Crystal & Symmetry & Case & Method & Remark & Result & experiment \\
\hline
TaNbW2S8 & - & 2D form & r2SCAN+SOC & - & density of states within about 0.4 eV of the Fermi level 0.376 states/eV per atom & - \\
Sr2CaF6 & #164 & - & LDA & - & volume 14.3 Å³ per atom & - \\
Al3In3S7 & #6 & - & PBEsol & - & mean distance from In to its 4 nearest neighbours 2.714 Å; mean distance from Al to its 4 nearest neighbours 2.397 Å & - \\
Ta & Im-3m & (111) surface, 12.5 Å film & ADP (force field) & - & surface energy 3.24 J/m² & Ta (bcc, Im-3m): mean surface energy = 2.8 J/m² \\
tetragonal BiOI & - & 2D form, 1-layer slab & r2SCAN+D3(BJ) & - & cleavage energy 0.27 J/m² & - \\
rhombohedral GeSe & #160 & - & PBEsol & - & lattice constant a 3.916 Å; lattice constant c 9.816 Å & c = 10.01 Å (powder XRD) \\
SrGa2 & #191 & neutral V(Ga), Ga-rich case, periodic cell with 24 atoms & PBEsol & doubtful & formation energy 1.55 eV & - \\
HfZrSi2Se2 & #74 & - & LAK & doubtful: it includes the strain energy of another functional's geometry & formation energy -0.98 eV per atom & - \\
NiCu & - & (11-20) surface slab, around 7 Å thick, {110} surface in the parent cubic setting, substitutional Ru on the outermost Cu sites & PBEsol & - & magnetic moment 0.62 μB per atom & - \\
Ga2AlAsSb2 & #8 & - & MS2 & - & volume 26.8 Å³ per atom & - \\
Sr2HfZrO6 & #12 & - & r2SCAN & doubtful: it includes the strain energy of another functional's geometry & energy of mixing from SrZrO3 and SrHfO3 in the Imma structure 0.385 meV/atom & - \\
Si(111) slab & - & 15.7 Å film with H-terminated surfaces & r2SCAN & - & calculated smallest direct gap 1.984 eV & bulk Si (Fd-3m): smallest direct gap = 3.34 eV (at zone centre) \\